When V2WB2P2 (P63/mmc) is calculated with r²SCAN, the calculated band gap is 0.00 eV.

When orthorhombic ordered ThSe<sub>1.5</sub>S<sub>0.5</sub> (Pmc2<sub>1</sub>) is calculated with r2SCAN+rVV10, the shear modulus is 38 GPa and the Young's modulus is 100 GPa.

In the lab, AcOCl (P4/nmm) shows a density of 7.23 g/cm³ (tetragonal). We ran HSE on AcOCl (P4/nmm) and found that its calculated least direct gap is 5.89 eV and its density is 7.17 g/cm³.

We ran HSE on monoclinic TaO(AsO<sub>4</sub>) (C2) and found that its calculated least direct gap is 5.59 eV.

We ran HSE on orthorhombic Ag<sub>2</sub>RaGeTe<sub>4</sub> (I222) and found that its calculated band gap is 0.14 eV.

We ran r2SCAN+U on orthorhombic LiVF<sub>3</sub> (Pmn2<sub>1</sub>) and found that its energy above competing phases is 29 meV/atom.

When tetragonal CsYb<sub>2</sub>Br<sub>5</sub> (I4/mcm) is calculated with HSE, the calculated band gap is 3.48 eV.

We ran r²SCAN on monoclinic sodium borofluoride (P2<sub>1</sub>/m) and found that its shear modulus is 7 GPa and its Young's modulus is 19 GPa.

Experiment gives KSO4 (P-1) a formation enthalpy of -1916.1 kJ/mol for K2S2O8 (298 K). When KSO4 (P-1) is calculated with r2SCAN+rVV10, the energy of formation is -1.63 eV per atom.

We ran r2SCAN+U+rVV10 on tetragonal FrBaCrF<sub>5</sub> (I4/mmm) and found that its energy of formation is -3.29 eV per atom.

We ran r²SCAN on orthorhombic MgCo<sub>6</sub>B<sub>6</sub> (Cmmm) and found that its density is 6.62 g/cm³, its energy above competing phases is 38 meV/atom, its cohesive energy is 5.40 eV/atom and its states at Fermi level is 0.27 per eV per atom.

In experiments on CsReO4 (orthorhombic H0_4, Pnma), the density is 4.99 g/cm³. We ran r²SCAN on scheelite-type caesium perrhenate and found that its density is 4.95 g/cm³ and its cohesive energy is 5.32 eV/atom.

We ran r2SCAN linear response on monoclinic Li<sub>2</sub>ReO<sub>3</sub> (C2/m) and found that its Curie-Weiss temperature by linear response is -985 K.

When Co2AsO6 (Pnn2) (element: Li) is calculated with r2SCAN+U, the mean binding energy of Li in the voids is 3.98 eV per atom, the mean voltage on filling with Li is 3.98 V, the swelling on filling with Li is 6.4 %, the Li atoms taken up per formula unit is 1 and the energy above rivals once filled with Li is 102 meV per atom.

We ran r2SCAN+U on monoclinic CuVO<sub>3</sub> (C2/m) and found that its density is 3.96 g/cm³.

We ran HSE on tetragonal NaInSe<sub>2</sub> (I-42d) and found that its calculated band gap is 2.40 eV.

When orthorhombic MnVSiO<sub>4</sub> (Imma) is calculated with r2SCAN+U, the net moment is 0.00 μB per atom.

When CeCo4Ga (P-6m2) is calculated with r²SCAN, the volume is 14.5 Å³ per atom.

When K5RbS3 (Imm2) is calculated with r²SCAN, the density is 2.00 g/cm³, the energy above competing phases is 7 meV/atom and the cohesive energy is 2.79 eV/atom.

We ran r²SCAN on tetragonal TlAl<sub>2</sub>PS<sub>6</sub> (I422) and found that its energy of formation is -0.84 eV per atom.

We ran GGA-PBE on stangersite (SnGeS<sub>3</sub>) and found that its energy of formation is -0.35 eV per atom.

We ran r²SCAN on trigonal Ga<sub>3</sub>Al<sub>2</sub>As<sub>3</sub>Te<sub>3</sub> (P31m) and found that its volume is 26.8 Å³ per atom.

Measurements on MoSeCl3 (C2/c) find a volume of 24.53 Å³/atom (293 K, diffraction). When monoclinic MoSeCl<sub>3</sub> (C2/c) is calculated with r2SCAN+rVV10, the volume is 24.2 Å³ per atom.

We ran r2SCAN+U+rVV10 on alpha-Sr2VO4 (I4/mmm) and found that its net moment is 0.00 μB per atom.

When orthorhombic Cd<sub>3</sub>MnTe<sub>4</sub> (Pnma) is calculated with r2SCAN+rVV10, the largest atomic moment is 4.37 μB, the magnetisation is 0.00 T and the lead of parallel spins over the best other order is -8 meV per magnetic atom.

When orthorhombic LiCuBeS<sub>2</sub> (Fdd2) is calculated with r2SCANh, the volume is 15.3 Å³ per atom.

We ran r2SCAN+rVV10 on FeTa4Te4 (Cccm) and found that its density is 8.29 g/cm³, its energy above competing phases is 16 meV/atom, its cohesive energy is 5.73 eV/atom and its states at Fermi level is 0.24 per eV per atom.

We ran optB86b-vdW on monoclinic HgSe<sub>6</sub>Br<sub>2</sub> (C2/m) and found that its density is 5.67 g/cm³ and its energy above competing phases is 35 meV/atom.

When tetragonal KLaPd<sub>2</sub>O<sub>4</sub> (P4/mmm) is calculated with r²SCAN, the density is 6.42 g/cm³, the energy above competing phases is 55 meV/atom and the cohesive energy is 4.79 eV/atom.

When cubic LiRu<sub>2</sub>Si (Fm-3m) is calculated with isotropic Eliashberg theory in PBEsol, the superconducting temperature by isotropic Eliashberg theory is 4.4 K.

We ran r²SCAN on rhombohedral MnGeF<sub>6</sub> (R-3) and found that its largest atomic moment is 4.26 μB, its magnetisation is 0.00 T and its lead of parallel spins over the best other order is -3 meV per magnetic atom.

Experimentally, Cr2F5 (C2/c) has a volume of 12.87 Å³/atom (diffraction). We ran r2SCAN+U on orthorhombic dichromium pentafluoride (Fmmm) and found that its volume is 15.1 Å³ per atom.